Simulation summary

Task: estimate the LDA result for a two-dimensional crystal of MoOS (P4/nmm, #129) (1-layer-thick film).
Answer: DOS within ~0.2 eV of EF 0.493 states/eV per atom

Task: estimate the PBEsol result for the (001) facet of marcasite-type CrSb₂ (film 7.9 angstroms in thickness).
Answer: surface energy per unit area 0.99 J/m^2

Task: estimate the PBEsol result for the (112̄0) facet of CdGeN₂ (P3m1, #156) (film 8.2 angstroms in thickness).
Answer: ionization potential (IP) 5.05 eV

Task: estimate the PBE result for wulfenite (PbMoO4) (I41/a) (remark: doubtful: it includes the strain energy of another functional's geometry).
Answer: formation energy -1.89 eV per atom
As measured, PbMoO4 (I41/a) has a formation enthalpy of -1052 kJ/mol (solution calorimetry).

Q: What does PW91 give for the (100) facet of low cristobalite (SiO₂) (film 5.0 angstroms in thickness) (remark: doubtful: it includes the strain energy of another functional's geometry)?
A: The surface energy per unit area is 0.71 J/m^2.
In experiments on SiO2 (amorphous), the mean surface energy is 0.27 J/m² (surface enthalpy).

Task: estimate the PBE result for a neutral silicon-on-nitrogen antisite (SiN) (next to 4 Hf) in Hf₅SiN₈ (F4̄3m, #216) (28-site supercell).
Answer: avg. 1NN radial relaxation around the defect (+ outward, − inward) 0.400 angstrom and largest host-atom relaxation distance 1.195 angstrom

Q: What does rev-vdW-DF2 give for an arsenic substitutional on tellurium (AsTe) (next to 3 Bi) in Ge₂SbBiTe₅ (P3m1, #156) (5% As substitution)?
A: The a is 4.261 angstrom, the cell length c is 17.21 angstrom, the average bond length at the dopant site (3 nearest neighbors) is 2.837 angstrom and the change in average atomic volume is -2.006 %.

Task: estimate the PBE+D3(BJ) result for In₄GaP₂As₃ (Imm2, #44).
Answer: Ga₅P₂As₃–In₅P₂As₃ mixing energy (Imm2 endmembers as reference) 6.879 meV atom⁻¹

Q: What does PBEsol give for thortveitite-type Mg₂As₂O₇?
A: The formation energy is -1.93 eV per atom.

Task: estimate the PET-OMat-S (machine-learned potential) result for the (100) surface of Fe2Ni3 (C2/m) (3.6 Å film).
Answer: surface energy per unit area 2.31 J/m^2

Q: What does r²SCAN+D3(BJ) give for a neutral Se vacancy (site 3 of 6) in HfTaSe3Te (Pm) (24-atom cell)?
A: The avg. 1NN radial relaxation around the defect (+ outward, − inward) is 0.359 angstrom and the largest host-atom relaxation distance is 0.482 angstrom.

Task: estimate the PBE result for a (111)-oriented film of Ag₃In (t ≈ 10 Å, outermost In atoms replaced with Au) (remark: doubtful).
Answer: DOS within ~0.2 eV of EF 0.404 states/eV per atom

Q: What does PBEsol give for Bi substituting for Si (site 2 of 2) in Pd2Si (P-62m) (11.1% Bi)?
A: The DOS within ~0.4 eV of EF is 0.185 states/eV per atom.

Q: What does r²SCAN give for a tellurium substitutional on chlorine (TeCl) (site 3 of 3) in Na₄AgCl₅ (C2/m, #12) (sublattice concentration 1/15)?
A: The a is 6.818 angstrom, the lattice constant b is 19.98 angstrom, the cell length c is 4.011 angstrom, the average bond length at the dopant site (6 nearest neighbors) is 2.929 angstrom and the change in average atomic volume is 2.812 %.

Q: What does PBEsol give for the (11-20) surface of In2GaAs3 (P3m1) (8.4 Å film)?
A: The ionization potential (IP) is 4.96 eV.

Q: What does SevenNet-l3i5 (machine-learned potential) give for FePdSi₄ (R3̄m, #166)?
A: The lowest zone-centre optic mode frequency (negative when imaginary) is 90.15 cm⁻¹.